Q: What does WC give for MgCu2-type LuAl2 (remark: without LO-TO splitting)?
A: The top optical phonon is 446 cm-1.

Task: estimate the PBEsol result for α-alane (AlH3) (remark: without LO-TO splitting).
Answer: top optical phonon 1935 cm-1

Task: estimate the PBE result for cubic Cs3FeF6 (Fm-3m) (remark: without LO-TO splitting).
Answer: top optical phonon 480 cm-1

Q: What does PBE+D3(BJ) give for trigonal ZnAl2SnO6 (P-3m1) (+1% biaxial strain in the (0001) plane) (remark: without LO-TO splitting)?
A: The top optical phonon is 840 cm-1.

Experimentally, TaP (I41md) has a highest zone-centre phonon of 411 cm⁻¹ (single crystal, Raman at room temperature).
Q: What does PBE give for tetragonal TaP (I4_1md) (remark: without LO-TO splitting)?
A: The top optical phonon is 400 cm-1.

Q: What does PBE give for tetragonal SnGeSe4 (I-4) (+1.5% biaxial strain in the (001) plane, other dimensions held) (remark: without LO-TO splitting)?
A: The top optical phonon is 267 cm-1.

Q: What does PBEsol give for chalcopyrite ZnSiAs2 (-3% biaxial strain in the (100) plane) (remark: without LO-TO splitting)?
A: The top optical phonon is 409 cm-1.

Q: What does PBEsol give for Si2GeN4 (P1) (+0.5% uniaxial strain along [010]) (remark: without LO-TO splitting)?
A: The top optical phonon is 998 cm-1.

Q: What does PBE give for cubic Sr2Ta2O7 (Fd-3m) (on the lattice of Ca2Ta2O7) (remark: without LO-TO splitting)?
A: The top optical phonon is 890 cm-1.

Q: What does PET-MAD-S 1.6 (machine-learned potential) give for monoclinic Si5GeP8 (Cc) (remark: without LO-TO splitting)?
A: The top optical phonon is 526 cm-1.

Q: What does PBE give for trigonal CdZn3S4 (P3m1) (+2.4% uniaxial strain along [0001]) (remark: without LO-TO splitting)?
A: The top optical phonon is 316 cm-1.

Task: estimate the PBE result for Ga2CO (P3m1) (remark: without LO-TO splitting).
Answer: top optical phonon 640 cm-1

Experiment gives InN (F-43m) a highest zone-centre phonon of 457 cm⁻¹ (film, Raman scattering).
Q: What does rSCAN give for rock-salt InN (Fm-3m) (remark: without LO-TO splitting)?
A: The top optical phonon is 276 cm-1.

Task: estimate the PBEsol result for Hf2ZrTiSe8 (I-42m) (remark: without LO-TO splitting).
Answer: top optical phonon 282 cm-1

As measured, Si3N4 (P63/m) at ambient pressure has a highest zone-centre phonon of 1047 cm⁻¹ (Raman).
Q: What does PBEsol give for willemite-II Si3N4 (at 16 GPa) (remark: without LO-TO splitting)?
A: The top optical phonon is 986 cm-1.

Task: estimate the SevenNet-l3i5+D3(BJ) (machine-learned potential) result for tetragonal CsRbF2 (P4/mmm) (remark: without LO-TO splitting).
Answer: top optical phonon 158 cm-1

Task: estimate the PBE result for InGaAlP3 (Cm) (-1.5% uniaxial strain along [010]) (remark: without LO-TO splitting).
Answer: top optical phonon 416 cm-1

Task: estimate the PET-OMat-S (machine-learned potential) result for rhombohedral MoCuAl10 (R-3) (remark: without LO-TO splitting).
Answer: top optical phonon 379 cm-1

Q: What does PET-OMAD-S (machine-learned potential) give for rhombohedral Sr2N (R-3m) (+2.4% uniaxial strain along [0001], other dimensions held) (remark: without LO-TO splitting)?
A: The top optical phonon is 347 cm-1.

When unstrained InS (Pnnm) is measured, the highest zone-centre phonon is 317.6 cm⁻¹ (single crystal, 300 K, Raman scattering).
Q: What does LDA give for monoclinic InS (C2/m) (+3% biaxial strain in the (010) plane, other dimensions held) (remark: without LO-TO splitting)?
A: The top optical phonon is 278 cm-1.

Q: What does PBEsol give for tetragonal Sc2ZnPb (P4/mmm) (+4.5% uniaxial strain along [100], other dimensions held) (remark: without LO-TO splitting)?
A: The top optical phonon is 210 cm-1.

As measured, unstrained LiC (Immm) has a highest zone-centre phonon of 1872 cm⁻¹ (powder, Raman at room temperature).
Task: estimate the MACE-MPA-0 (machine-learned potential) result for LiC (Immm) (+2% biaxial strain in the (001) plane, other dimensions held) (remark: without LO-TO splitting).
Answer: top optical phonon 1764 cm-1

Q: What does PET-MAD-S 1.6 (machine-learned potential) give for a 2D sheet of BiCl3 (remark: without LO-TO splitting)?
A: The top optical phonon is 248 cm-1.

Q: What does SevenNet-0 (machine-learned potential) give for hexagonal YNi4Al (P-6m2) (remark: without LO-TO splitting)?
A: The top optical phonon is 380 cm-1.